First-principles data

Formula, Space group, Case, Functional, Remark, Result, experiment
Fe4Ag5, I4/mmm, on the lattice of Fe4Pt5, hybrid DFT (HSE06), -, density of states within about 0.2 eV of the Fermi level 0.335 states/eV per atom; spin polarisation near the Fermi level -27.51 %; largest spin moment on one atom 3.128 μB, -
Ti₃ScN₄, Cmmm, -, PET-OMat-S (machine-learned potential), -, lowest optical phonon at the zone centre (negative if imaginary) 174.5 cm⁻¹, -
Mo₂YB₆, P6/mmm, on the lattice of YNb2B6, hybrid DFT (HSE06), -, density of states within about 0.2 eV of the Fermi level 0.423 states/eV per atom, -
Zn₄CdS₄Te, R3m, -, DFT (LDA), doubtful: it includes the strain energy of another functional's geometry, formation energy -0.68 eV per atom, -
Co5In, P-62m, -, PBEsol+DMFT, -, calculated band gap 0.00 eV, -
RbH2PO3S, Cm, -, r2SCAN50, -, calculated band gap 8.65 eV, -
CaBiSbTiO₆, R3, -, DFT (PBEsol), doubtful: the cell is unstable against strain in DFT, elastic constant C11 103.2 GPa; elastic constant C12 138.1 GPa; elastic constant C13 26.20 GPa; elastic constant C33 92.16 GPa; elastic constant C44 17.57 GPa, -
VB2, R-3m, -, DFT (PBEsol), -, formation energy -0.35 eV per atom, "VB2 (hexagonal, P6/mmm): formation enthalpy = -0.7044 eV/atom"
Al₃GaAsSb₃, Amm2, -, hybrid DFT (HSE06), -, longest distance from Sb to its first shell of neighbours 2.675 Å, -
Al₂RhRu, Fm-3m, -, DFT (r2SCAN), -, density 8.127 g/cm³; mean distance to the nearest neighbour 2.577 Å; lattice constant a 5.952 Å; mean distance from the Rh site to its 8 nearest neighbours 2.577 Å, -
Co2NiRu5, I4/mmm, -, r2SCAN+rVV10, -, density of states within about 0.2 eV of the Fermi level 1.147 states/eV per atom; spin polarisation near the Fermi level -3.74 %; largest spin moment on one atom 1.585 μB, -
CdKCs₂F₆, C2/m, -, DFT (PBEsol), without LO-TO splitting, highest zone-center phonon 413 cm⁻¹, -
PbP, P-3m1, -, LAK, doubtful, density of states within about 0.2 eV of the Fermi level 0.525 states/eV per atom, -
Al₂Ga₃P₂Sb₃, R3m, -0.5% biaxial strain in the (0001) plane, PET-OMAD-S (machine-learned potential), -, lowest optical phonon at the zone centre (negative if imaginary) 33.89 cm⁻¹, -
Lu₃K₃Se₂S₄, C2/m, -, optB88-vdW, -, hole mass (harmonic mean over directions) 0.471 m_e, -
AgLuSrSe₃, Cmcm, -, DFT (PBEsol), -, hole mass (harmonic mean over directions) 0.342 m_e; shear modulus (Hill average) 21.78 GPa; Young's modulus (Hill average) 57.40 GPa; Poisson's ratio (Hill average) 0.317; longitudinal speed of sound in a polycrystal 3.417 km/s, -
InMg₂KSe₂S₂, Fmm2, -, DFT (r2SCAN), -, static dielectric constant 7.5, -
AuPdPtHf, I-4m2, -, DFT (r2SCAN), -, lowest optical phonon at the zone centre (negative if imaginary) 105.0 cm⁻¹, -
α-Sn, Fd-3m, -0.5% biaxial strain in the (110) plane, mBEEF, -, volume 35.0 Å³ per atom, unstrained Sn (Fd-3m): volume = 34.19 Å³/atom (diffraction)
Ag₂Au₂CaBa, P-3m1, at 4 GPa, hybrid DFT (HSE06), without LO-TO splitting, highest zone-center phonon 190 cm⁻¹, -
Ga₂ZnCuLa, I-4m2, -, PET-OMat-S (machine-learned potential), without LO-TO splitting, highest zone-center phonon 206 cm⁻¹, -
TiTaHfAl5, P4/mmm, -, r2SCAN+rVV10, -, volume 16.5 Å³ per atom, -
GaNb, Cmcm, -, DFT (LDA), -, volume 15.9 Å³ per atom, -
Pt₃Mn, Pm-3m, on the lattice of MnFe3, hybrid DFT (HSE06), without LO-TO splitting, highest zone-center phonon 268 cm⁻¹, -
Cu₂AgAsTe₄, Pmn2₁, -, DFT (PBEsol), without LO-TO splitting, highest zone-center phonon 200 cm⁻¹, -
GaIn₃Mg₂O₈, R-3m, -2.4% biaxial strain in the (11-20) plane, TASK, -, calculated band gap 4.00 eV, -
gamma-InSe, R3m, -2% biaxial strain in the (0001) plane, DFT (LDA), -, calculated smallest direct gap 0.549 eV, "unstrained InSe (rhombohedral, R3m): smallest direct gap = 1.35 eV"
Mg4S2SeTe, Cm, -, SG4, -, highest zone-centre vibration of the computed cell 330.3 cm⁻¹, -
AuSb₂, Pnnm, -, SCAN+rVV10, -, calculated band gap 0.00 eV, "AuSb2 (Pa-3): band gap = 0 eV (a metal, no gap)"
Cs2Rb2Li2BiSb, Pm, -, DFT (r2SCAN), -, density 3.823 g/cm³; mean distance to the nearest neighbour 3.265 Å; lattice constant a 6.884 Å; lattice constant b 6.627 Å; lattice constant c 7.693 Å; β of the conventional cell 104.8 °, -
CdGeN₂, R-3m, -, DFT (PBEsol), -, density of states within about 0.2 eV of the Fermi level 0.175 states/eV per atom; mean Fermi velocity 2.672 10⁵ m/s; elastic constant C11 96.73 GPa; elastic constant C12 50.70 GPa; elastic constant C13 69.10 GPa; elastic constant C33 245.2 GPa, -
Ta3Ge5As, C2, -, DFT (PBEsol), -, volume 15.9 Å³ per atom, -